DFT results

When neutral V_P (next to 4 In) in ordered In0.75Al0.25P in No. 25 (32-atom simulation cell, with respect to the elemental phases) is calculated with PBE, the formation energy is 2.45 eV.
We ran LDA on a sheet of ScGe2SbSe5 in P3m1 (2 layers) (remark: doubtful) and found that its work function Φ is 4.28 eV.
We ran LDA on a 2D form of alpha-GeSe (1-layer slab) and found that its ionization energy is 4.74 eV. As measured, GeSe (orthorhombic layered, Pnma) has an ionisation energy of 5.48 eV (XPS).
When wurtzite ZnS in No. 186 is calculated with PBE, the a is 3.848 Å and the lattice parameter c is 6.310 Å. In the lab, it shows a = 3.811, c = 6.234 Å (wurtzite, from (10-10) surface unit mesh, LEED intensity analysis).
We ran HSE06 on the PbSnSTe (11-20) surface in No. 160 (slab thickness = 6.5 Å) and found that its CBM depth below vacuum is 3.89 eV.
We ran r2SCAN on Zn3CdHg2S6 in No. 1 and found that its mean separation ⟨d⟩ between cadmium and its 4 closest neighbors is 2.532 Å.
We ran revPBE on the ZrPtSi2 (010) surface in No. 26 (slab thickness = 6.9 Å) and found that its work function Φ is 2.27 eV.
When Al4NiAg3 in R-3m is calculated with EAM (force field) (remark: doubtful: it relaxed to a cell whose proportions differ from the given one's by over 8%), the elastic stiffness constant C44 is 33.61 GPa, the highest zone-center phonon frequency of the computed cell is 300.5 cm^-1, the Poisson's ratio (Voigt–Reuss–Hill average) is 0.355, the longitudinal wave velocity of the polycrystalline aggregate is 5.237 km/s, the transverse acoustic velocity v_T in polycrystalline form is 2.483 km/s and the Debye characteristic temperature from elastic data is 329.7 K.
We ran optB86b-vdW on Mg_Sc in ScB3O6 in No. 5 (on 1 of 4 sublattice sites) (remark: doubtful: it includes the strain energy of another functional's geometry) and found that its substitutional energy is 4.34 eV.
We ran PBEsol on the θ-Al2O3 (001) surface in No. 12 (slab thickness = 10.9 Å) and found that its average nearest-neighbor distance is 1.766 Å, its vertical distance between the film's topmost and bottommost nuclei is 9.905 Å and its shortest interatomic distance d_min is 1.708 Å.
We ran PBEsol on a neutral Ta vacancy in TaGe2 in P3212 (27-atom cell) and found that its density of electronic states g(E) within roughly 0.4 eV on either side of the Fermi level is 0.331 states/eV per atom.
When CdBiS2I in C2/m is calculated with MACE-MPA-0 (machine-learned potential), the Debye characteristic temperature from elastic data is 165.4 K.
When S_N (site 3 of 4) in Ga2AlN3 in No. 146 (with 16.7% sulfur) is calculated with PBE (remark: doubtful), the a is 5.739 Å.
When the TeSe (100) surface in No. 5 (slab thickness = 22.3 Å) is calculated with MS2, the ionization energy is 5.23 eV.
We ran r2SCAN on the Cs2SiF6 (110) surface in No. 225 (slab thickness = 9.4 Å) and found that its CBM depth below vacuum is 0.81 eV.
We ran PBEsol on Ta2Mo2SSe7 in No. 156 and found that its density of electronic states g(E) within roughly 0.4 eV on either side of the Fermi level is 0.360 states/eV per atom.
We ran PET-OMAD-S (machine-learned potential) on a sheet of AlIn2Se2S and found that its ΔE_mix vs. isostructural 2D In3Se2S and 2D Al3Se2S is -3.897 meV atom⁻¹.
When a sheet of alpha-TiCl3 in R-3 (1 layer) is calculated with LDA, the magnetic moment is 0.25 Bohr magnetons per atom.
We ran PET-OMAD-S (machine-learned potential) on In8AlGaP6As4 in No. 1 and found that its longitudinal wave velocity of the polycrystalline aggregate is 4.543 km/s, its transverse acoustic velocity v_T in polycrystalline form is 2.453 km/s and its Debye characteristic temperature from elastic data is 277.5 K.
We ran revTPSS on the Al4PAs2Sb (11-20) surface in No. 160 (slab thickness = 6.1 Å) and found that its ionization energy is 5.18 eV.
When the Ga2AlP3 (100) surface in No. 44 (slab thickness = 11.7 Å) is calculated with r2SCAN+D3(BJ), the CBM depth below vacuum is 4.22 eV.
We ran PBE on Ag_Cu in a sheet of CuSnO2 (with 11.1% silver) and found that its separation of the outermost nuclei along the surface normal is 2.488 Å, its mean dopant–neighbour distance over the 4 closest atoms is 2.281 Å and its relative variation of the area per atom is 0.799 %.
When a 2D form of ordered In0.75Ga0.25S is calculated with LDA, the theoretical band-gap energy is 1.63 eV.
When the (100) surface of Ag2Se in Cmcm (6.8 Å film) is calculated with LDA, the γ_surf is 0.50 J/m2.